{"compound": "TiIn", "space_group": "R-3m", "method": "GGA-PBE", "formation energy per atom [eV/atom]": 0.00}
{"compound": "HfZr2TaO8", "space_group": "Amm2", "method": "SevenNet-l3i5 (machine-learned potential)", "formation energy per atom [eV/atom]": -3.11}
{"compound": "Al2B3N3P2", "space_group": "Cm", "method": "LDA", "m_e* [m₀]": 0.43}
{"compound": "HgBa2Ca2Zn3O8", "space_group": "P4/mmm", "system": "[100] axis strained uniaxially by +1.6%", "method": "GGA-PBEsol", "average volume per atom [Å³ per atom]": 15.0}
{"compound": "Ti8Al2C3N3", "space_group": "P-3m1", "method": "GGA-PBE", "computed energy gap [eV]": 0.00}
{"compound": "Fe4C", "space_group": "Pm-3m", "system": "NM calculation", "method": "GGA-PBE", "average volume per atom [Å³ per atom]": 10.1}
{"compound": "Ti3PdSi4", "space_group": "Pm", "system": "+2% biaxial strain in the (001) plane", "method": "r²SCAN", "remark": "doubtful", "longest Pd–neighbour distance in the first coordination sphere [angstrom]": 2.822}
{"compound": "ordered InSe0.25S0.75", "space_group": "P-3m1", "system": "ordered P-3m1 structure with 17% unlike-atom pairs", "method": "r2SCAN+D3(BJ)", "average volume per atom [Å³ per atom]": 27.2}
{"compound": "ordered MoSe0.5Te1.5", "space_group": "P3m1", "system": "+1.5% biaxial (0001) strain at constant perpendicular cell length", "method": "LDA", "hole eff. mass (directional harmonic avg.) [m₀]": 1.436}
{"compound": "ordered PtIn1.5Al0.5", "space_group": "Cmmm", "system": "biaxial ε_∥ = -3%, (001) plane", "method": "GGA-PBEsol", "average volume per atom [Å³ per atom]": 19.9}
{"compound": "tetragonal HfO2", "method": "GGA-PBE", "remark": "doubtful", "average nearest-neighbor distance [angstrom]": 2.064}
{"compound": "In4AsN3", "space_group": "P-43m", "system": "+2.25% strain along the [111] axis, no transverse cell relaxation", "method": "PET-MAD-S 1.6 (machine-learned potential)", "lowest optical phonon frequency at Γ (imaginary shown as negative) [1/cm]": 90.80}
{"compound": "Cu3Au-type PtNi3", "measured": "saturation moment per atom 0.415 μB (Cu3Au type, 0 K, ordered state)", "method": "GGA-PBEsol", "total magnetic moment per atom [μB per atom]": 0.61}
{"compound": "In3GaSe3S", "space_group": "P3m1", "system": "P = 2 GPa", "method": "PBE+D3(BJ)", "volume strain ε_V [%]": -5.702}
{"compound": "wurtzite ZnSe", "system": "+2% biaxial (0001) strain at constant perpendicular cell length", "measured": "unstrained ZnSe (F-43m): electronic permittivity 5.7; unstrained ZnSe (cubic, F-43m): refractive index 2.6 (single crystal, at 633 nm)", "method": "GGA-PBE", "remark": "doubtful", "mean high-frequency relative permittivity": 7.380, "orientationally averaged refractive index in the long-wavelength limit": 2.716}
{"compound": "RbLaS2", "space_group": "R-3m", "system": "+2.4% biaxial (10-10) strain at constant perpendicular cell length", "method": "GGA-PBEsol", "strain energy [meV/atom]": 9.421, "⟨σ_∥⟩ (tension positive) [GPa]": 1.994}
{"compound": "Ca2HgGa2O6", "space_group": "R-3m", "method": "GGA-PBEsol", "formation energy per atom [eV/atom]": -1.70}
{"compound": "MnVSi2", "space_group": "P2_1", "system": "[010] axis strained uniaxially by -3.6%", "method": "GGA-PBEsol", "average volume per atom [Å³ per atom]": 11.8}
{"compound": "ZrSnTe4", "space_group": "P-4m2", "method": "LDA", "remark": "doubtful: it includes the strain energy of another functional's geometry", "formation energy per atom [eV/atom]": -0.31}
{"compound": "α-Si3N4", "system": "biaxial ε_∥ = -0.5%, (11-20) plane", "measured": "unstrained Si3N4 (P31c): optical gap 5.6 eV (powder, diffuse reflectance edge)", "method": "HSE06+D4", "computed energy gap [eV]": 6.05}
{"compound": "TaNbCN", "space_group": "P3m1", "method": "PET-MAD-S 1.6 (machine-learned potential)", "B_0 [GPa]": 222}
{"compound": "Sr4RhTaO8", "space_group": "C2/m", "method": "SevenNet-0 (machine-learned potential)", "average volume per atom [Å³ per atom]": 14.7}
{"compound": "GeSSe", "system": "sheet, +1.5% biaxial strain in its plane", "method": "LDA", "remark": "doubtful", "electron affinity χ [eV]": 6.04}
{"compound": "CuGaSi2O6", "space_group": "C2/c", "method": "MACE-MPA-0 (machine-learned potential)", "average volume per atom [Å³ per atom]": 14.6}
{"compound": "HfMn3Fe3SiGe5", "space_group": "P2", "system": "biaxial ε_∥ = -1.6%, (100) plane", "method": "r²SCAN", "computed energy gap [eV]": 0.00}
{"compound": "Ga4Sb3Bi", "space_group": "P-43m", "system": "+0.8% biaxial strain in the (001) plane", "method": "GGA-PBE", "crystal density [g/cm^3]": 5.691, "average nearest-neighbor distance [angstrom]": 2.717, "shortest Ga–neighbor distance in the first coordination shell [angstrom]": 2.710, "longest Ga–neighbour distance in the first coordination sphere [angstrom]": 2.764, "(001) out-of-plane strain [%]": -0.718}
{"compound": "Sn2AsBr", "space_group": "Amm2", "system": "at 1 GPa", "method": "LDA", "⟨v_F⟩ [10⁵ m/s]": 4.954}
{"compound": "NiPt", "space_group": "R-3m", "measured": "NiPt (P4/mmm): formation enthalpy -19 kJ/mol (298 K, calorimetry)", "method": "revPBE", "remark": "doubtful: it includes the strain energy of another functional's geometry", "formation energy per atom [eV/atom]": -0.03}
{"compound": "VCoSi2", "space_group": "P4/mmm", "method": "PET-OMat-S (machine-learned potential)", "lowest optical phonon frequency at Γ (imaginary shown as negative) [1/cm]": 134.5}
{"compound": "WSiC2", "space_group": "P3m1", "system": "biaxial ε_∥ = -2%, (0001) plane", "method": "SevenNet-0 (machine-learned potential)", "average volume per atom [Å³ per atom]": 11.3}
{"compound": "Na2O", "space_group": "Pn-3m", "method": "GGA-PBEsol", "m_e* [m₀]": 0.23}
{"compound": "gamma-TiAl", "space_group": "P4/mmm", "system": "+2% uniaxial strain along [100], other dimensions held", "method": "EAM (force field)", "remark": "without LO-TO splitting", "highest Γ-point phonon frequency [1/cm]": 393}